r²SCAN gives RbLuS2 (space group R-3m) (remark: without LO-TO splitting) a maximum zone-center phonon frequency (no LO-TO splitting) of 286 1/cm.
r²SCAN predicts that Th3O4Br4 (space group C2/m) (remark: without LO-TO splitting) has a maximum zone-center phonon frequency (no LO-TO splitting) of 638 1/cm.
r²SCAN gives LuGaF6 (space group P2_1/c) (remark: without LO-TO splitting) a maximum zone-center phonon frequency (no LO-TO splitting) of 642 1/cm.
r²SCAN predicts that scheelite-type KTcO4 (space group I41/a) (remark: without LO-TO splitting) has a maximum zone-center phonon frequency (no LO-TO splitting) of 950 1/cm.
r²SCAN gives NaSnP (space group R3m) (remark: without LO-TO splitting) a maximum zone-center phonon frequency (no LO-TO splitting) of 315 1/cm.
r²SCAN gives NaMgAlF6 (space group Imma) (remark: without LO-TO splitting) a maximum zone-center phonon frequency (no LO-TO splitting) of 654 1/cm.
r²SCAN predicts that CsCuHfS3 (space group Cmcm) (remark: without LO-TO splitting) has a maximum zone-center phonon frequency (no LO-TO splitting) of 346 1/cm.
r²SCAN predicts that BaLa2O4 (space group Fd-3m) (remark: without LO-TO splitting) has a maximum zone-center phonon frequency (no LO-TO splitting) of 488 1/cm.
r²SCAN gives LaTaO4 (space group Cmc21) (remark: without LO-TO splitting) a maximum zone-center phonon frequency (no LO-TO splitting) of 828 1/cm. Measurements on LaTaO4 (P21/c) find a highest zone-centre phonon of 832 cm⁻¹ (polycrystal, 97.5% dense, infrared reflectivity fit).
r²SCAN predicts that Ca2TiGeO6 (space group P2_1/c) (remark: without LO-TO splitting) has a maximum zone-center phonon frequency (no LO-TO splitting) of 824 1/cm.
r²SCAN gives K2LiGaF6 (space group P4/mmm) (remark: without LO-TO splitting) a maximum zone-center phonon frequency (no LO-TO splitting) of 546 1/cm.
r2SCAN+rVV10 gives Tl2TeS2 (space group Cmc21) (remark: without LO-TO splitting) a maximum zone-center phonon frequency (no LO-TO splitting) of 330 1/cm.
r2SCAN+rVV10 predicts that CaCu2S2 (space group P-3m1) (remark: without LO-TO splitting) has a maximum zone-center phonon frequency (no LO-TO splitting) of 313 1/cm.
r²SCAN gives elpasolite Rb2NaInF6 (remark: without LO-TO splitting) a maximum zone-center phonon frequency (no LO-TO splitting) of 514 1/cm.
r2SCAN+rVV10 gives Re3SnSbAs5 (space group Fmm2) (remark: without LO-TO splitting) a maximum zone-center phonon frequency (no LO-TO splitting) of 278 1/cm.
r²SCAN predicts that ScAl3O6 (space group Cm) (remark: without LO-TO splitting) has a maximum zone-center phonon frequency (no LO-TO splitting) of 813 1/cm.
r²SCAN predicts that Zn3Si2S3 (space group R3m) (remark: without LO-TO splitting) has a maximum zone-center phonon frequency (no LO-TO splitting) of 504 1/cm.
r2SCAN+rVV10 predicts that SrThN2 (space group P63/mmc) (remark: without LO-TO splitting) has a maximum zone-center phonon frequency (no LO-TO splitting) of 512 1/cm.
r²SCAN gives ZnHfF6 (space group P4_2/m) (remark: without LO-TO splitting) a maximum zone-center phonon frequency (no LO-TO splitting) of 623 1/cm.
r²SCAN gives ZrVO3(PO4) (space group R-3) (remark: without LO-TO splitting) a maximum zone-center phonon frequency (no LO-TO splitting) of 1152 1/cm.
r²SCAN gives Sr3CaSb2O (space group Immm) (remark: without LO-TO splitting) a maximum zone-center phonon frequency (no LO-TO splitting) of 342 1/cm.
r2SCAN+rVV10 gives Pb2PoSe (space group Fd-3m) (remark: without LO-TO splitting) a maximum zone-center phonon frequency (no LO-TO splitting) of 112 1/cm.
r2SCAN+rVV10 gives Bi2O2(TeO3) (space group Cm) (remark: without LO-TO splitting) a maximum zone-center phonon frequency (no LO-TO splitting) of 766 1/cm. As measured, Bi2O2(TeO3) (Aem2) has a highest zone-centre phonon of 762 cm⁻¹ (nanostructure, 20 nm, Raman).
r2SCAN+rVV10 predicts that UV2O8 (space group Pnma) (remark: without LO-TO splitting) has a maximum zone-center phonon frequency (no LO-TO splitting) of 1041 1/cm.
r2SCAN+rVV10 predicts that LiSc(CN2)2 (space group P2/m) (remark: without LO-TO splitting) has a maximum zone-center phonon frequency (no LO-TO splitting) of 2086 1/cm.
r2SCAN+rVV10 predicts that TlYTe2 (space group R-3m) (remark: without LO-TO splitting) has a maximum zone-center phonon frequency (no LO-TO splitting) of 178 1/cm.
r2SCAN+rVV10 gives lithium metaaluminate (space group P4_12_12) (remark: without LO-TO splitting) a maximum zone-center phonon frequency (no LO-TO splitting) of 849 1/cm.
r²SCAN predicts that MgScAlO4 (space group R3m) (remark: without LO-TO splitting) has a maximum zone-center phonon frequency (no LO-TO splitting) of 735 1/cm. Measurements on MgScAlO4 (alloy, R-3m) find a highest zone-centre phonon of 840 cm⁻¹ (polarised Raman scattering).
HSE gives Hf2O2(CO3)F2 (space group Amm2) (remark: without LO-TO splitting) a maximum zone-center phonon frequency (no LO-TO splitting) of 1699 1/cm.
r2SCAN+rVV10 predicts that hexagonal antiperovskite Ba3SbN (remark: without LO-TO splitting) has a maximum zone-center phonon frequency (no LO-TO splitting) of 453 1/cm.
r2SCAN+rVV10 gives Ge2TeI2 (space group P-3m1) (remark: without LO-TO splitting) a maximum zone-center phonon frequency (no LO-TO splitting) of 178 1/cm.
r²SCAN gives Ba3SrN2F2 (space group Cm) (remark: without LO-TO splitting) a maximum zone-center phonon frequency (no LO-TO splitting) of 409 1/cm.